[vdW-DF2] BaSnTeO6 [P-6c2]: K0 = 78 GPa
[mTASK] MgCdSe2 [Pmmn]: calculated electronic band gap = 1.9 eV
[HSE03+SOC] SrAu2Zn [R-3m], on the lattice of SrRh2Zn: calculated electronic band gap = 0.0 eV
[HSE06] MoV4 [P-1]: volume = 13 A^3/atom
[rMS-RPBEl] YRu2GeSi [I4mm], +1% biaxial strain in the (001) plane (remark: doubtful: the average over energy may be far from the value at the Fermi level itself, and can even change the other way): electronic density of states near the Fermi level (within about 0.2 eV) = 0.478 states/eV per atom
[PBEsol] Cd2Mg3ZnS6 [P1]: calculated electronic band gap = 2.2 eV
[r2SCANh] geikielite (MgTiO3): calculated minimum direct energy gap = 4.991 eV; vs expt.: band gap 3.7 eV (298 K)
[LDA] K3RbI4 [Cmmm] (remark: doubtful: it includes the strain energy of another functional's geometry): formation energy from the elements = -1.7 eV/atom
[r2SCAN] CoGe [Pnma]: volume = 13 A^3/atom
[LDA] Mg2La2Ag3AuAl2 [C2] (remark: doubtful: it includes the strain energy of another functional's geometry): formation energy from the elements = -0.4 eV/atom
[PET-OMat-S (machine-learned potential)] LaCu2Al [P63/mmc]: C44 = 22.31 GPa, ν_VRH = 0.318, longitudinal sound speed in the polycrystalline material = 4.209 km/s, transverse sound velocity vt of the polycrystalline aggregate = 2.174 km/s, Debye temperature from elastic wave velocities = 267.9 K
[MACE-MPA-0 (machine-learned potential)] LiLa2CuO2S2 [P-4m2]: formation energy from the elements = -2.3 eV/atom
[PET-MAD-S 1.6 (machine-learned potential)] Pt2CuAl [Pmmm]: K0 = 181 GPa
[PBEsol+SOC] YTiMoIr2 [I-4m2]: electronic density of states near the Fermi level (within about 0.2 eV) = 0.715 states/eV per atom
[SOGGA] WVPd4 [P4/mmm]: volume = 14 A^3/atom
[HSE06] InGa2B2As5 [R3m], at 1.5 GPa: calculated minimum direct energy gap = 0.253 eV
[rVV10] 1T-TaS2 (remark: without LO-TO splitting): highest-frequency Γ mode without LO–TO splitting = 361 cm⁻¹; vs expt.: TaS2 (2H, P63/mmc): highest zone-centre phonon 400 cm⁻¹ (Raman spectroscopy)
[r2SCAN] BeZn3S3Se [R3m]: minimum optical phonon frequency ω_min at the Γ point (imaginary modes negative) = 89.72 cm⁻¹, lattice thermal conductivity parallel to c (300 K) = 16.86 W/m·K
[PBEsol] NbAuPd [Cmme] (remark: doubtful: it relaxed to a cell whose proportions differ from the given one's by over 8%): formation energy from the elements = -0.1 eV/atom
[PBEsol] BaSnO3 [R-3c], on the lattice of PbSnO3: static dielectric constant κ = 19; vs expt.: unstrained BaSnO3 (cubic perovskite, Pm-3m): static permittivity 18
[r2SCAN] In2Al2PAs3 [P3m1]: minimum optical phonon frequency ω_min at the Γ point (imaginary modes negative) = 43.33 cm⁻¹
[PET-OMat-S (machine-learned potential)] Ir2Ga3 [P-3m1]: Voigt–Reuss–Hill shear modulus = 48.93 GPa, Hill-averaged Young's modulus = 133.1 GPa, C11 = 226.4 GPa, C12 = 114.0 GPa, C13 = 124.4 GPa, C33 = 253.8 GPa
[r2SCAN] BaSr5O6 [P-62m]: static dielectric constant κ = 15
[r2SCAN+rVV10+SOC] Ba2LuPO6 [Fm-3m], +1.6% biaxial strain in the (001) plane, other dimensions held: E_strain = 7.878 meV per atom, average in-plane stress (tensile positive) = 6.051 GPa